DFT results

Q: What does r²SCAN+rVV10 give for AuCu3-type YTl3 (Pm-3m)?
A: The volume is 26.1 Å³ per atom.
When YTl3 (Pm-3m) is measured, the volume is 25.63 Å³/atom (diffraction).

Q: What does PBEsol give for Hf2MnIr2NiAl2 (P-4m2)?
A: The lowest optical phonon at the zone centre (negative if imaginary) is 93.40 cm⁻¹.

Task: estimate the r²SCAN result for Nb2Mo2CN3 (P3m1) (+1.2% uniaxial strain along [0001]).
Answer: density of states within about 0.2 eV of the Fermi level 0.345 states/eV per atom, energy relative to the unstrained cell 2.517 meV/atom and uniaxial stress, positive in tension 6.805 GPa

Q: What does SevenNet-l3i5 (machine-learned potential) give for As4Sc5Se (Immm)?
A: The shear modulus (Hill average) is 38.51 GPa, the Young's modulus (Hill average) is 99.65 GPa, the Poisson's ratio (Hill average) is 0.294, the longitudinal speed of sound in a polycrystal is 5.230 km/s, the transverse speed of sound in a polycrystal is 2.827 km/s and the elastic Debye temperature is 341.6 K.

Q: What does GAM give for LaBiCu2O4 (P-3m1)?
A: The formation energy is -1.43 eV per atom.

Q: What does PBEsol give for TiFeNi2 (I4/mmm) (on the lattice of TiFePt2) (remark: doubtful)?
A: The net magnetic moment is 0.62 μB per atom.

Q: What does r²SCAN give for Na2ScAsSe2S2 (P2/m) (on the lattice of Na2ScSbSe2S2) (remark: doubtful)?
A: The mean electron effective mass is 0.28 electron masses.

Task: estimate the PBEsol result for AgAs2In3Te2 (P-4m2).
Answer: volume 30.6 Å³ per atom

Task: estimate the MACE-MPA-0 (machine-learned potential) result for Co3Fe5NiPt (P4mm) (remark: doubtful: it relaxed to a cell whose proportions differ from the given one's by over 8%).
Answer: lowest optical phonon at the zone centre (negative if imaginary) 65.28 cm⁻¹

Task: estimate the r²SCAN result for AsSSc3Se (Imm2) (ε_biax = -1.5% in the (001) plane).
Answer: lattice constant a 3.748 Å, lattice constant b 5.300 Å, lattice constant c 11.57 Å, density 4.636 g/cm³, mean distance to the nearest neighbour 2.632 Å and shortest distance from Sc to its first shell of neighbours 2.604 Å

Q: What does r²SCAN give for LuOSe2Te (P4/nmm)?
A: The density of states within about 0.2 eV of the Fermi level is 0.138 states/eV per atom.

Task: estimate the PBEsol result for BaBiCdNa (P4/nmm).
Answer: lowest optical phonon at the zone centre (negative if imaginary) 23.83 cm⁻¹

Task: estimate the revTPSS result for Ag3P11 (Cm) (at 1.5 GPa).
Answer: volume 19.8 Å³ per atom
Measurements on Ag3P11 (Cm) at ambient pressure find a volume of 20.31 Å³/atom (diffraction).

Q: What does SCAN+rVV10 give for CaHF (calcium hydride fluoride) (P4/nmm)?
A: The median energy of the optical transitions is 9.567 eV and the energy relative to the F-43m order is -7.470 meV/atom.

Q: What does PBEsol+DMFT give for GeO6Sr2V (Fm-3m) (strained +0.75% in shear between [001] and [110])?
A: The largest lasting moment of a d shell in the paramagnet is 0.987 μB and the largest instantaneous moment of a d shell is 1.540 μB.

Task: estimate the rVV10 result for C12H12Br2Cl2AuN2 (P-1) (ε_[100] = +2.4%, uniaxial).
Answer: density of states within about 0.4 eV of the Fermi level 0.091 states/eV per atom

Task: estimate the HSE06 result for ordered Cs0.5Na0.5Br (P4/nmm) (ε_biax = -0.75% in the (001) plane).
Answer: lattice constant a 5.416 Å, lattice constant c 10.65 Å, density 3.357 g/cm³, mean distance to the nearest neighbour 3.012 Å, shortest distance from Na to its first shell of neighbours 2.796 Å and longest distance from Na to its first shell of neighbours 2.865 Å

Task: estimate the r²SCAN result for Co2FeSi (Fm-3m) (+3.6% shear strain between [001] and [110]).
Answer: net magnetic moment 1.50 μB per atom
When unstrained Co2FeSi (L2_1 Heusler, Fm-3m) is measured, the saturation moment per atom is 1.492 μB (5 K, SQUID magnetometry).

Q: What does SOGGA give for C8H10N2O6 (P1) (uniaxial [100] strain of +2.4%, laterally clamped)?
A: The theoretical smallest direct gap is 2.789 eV.

Task: estimate the N12 result for HfSe2Te2Zr (P-3m1) ((0001)-plane biaxial strain: +1%, cell clamped out of plane).
Answer: density of states within about 0.4 eV of the Fermi level 0.244 states/eV per atom

Task: estimate the AM05 result for Ag5Ni (Cmmm) (remark: doubtful: it includes the strain energy of another functional's geometry).
Answer: formation energy 0.12 eV per atom

Task: estimate the MACE-MPA-0 (machine-learned potential) result for MgOSc2Sn (P4/mmm) (remark: without LO-TO splitting).
Answer: highest zone-center phonon frequency 440 cm⁻¹

Task: estimate the PBEsol result for AcAgO6S (P312).
Answer: formation energy -1.44 eV per atom

Task: estimate the PBEsol result for Cd2P4SiSn (I-4).
Answer: volume 22.9 Å³ per atom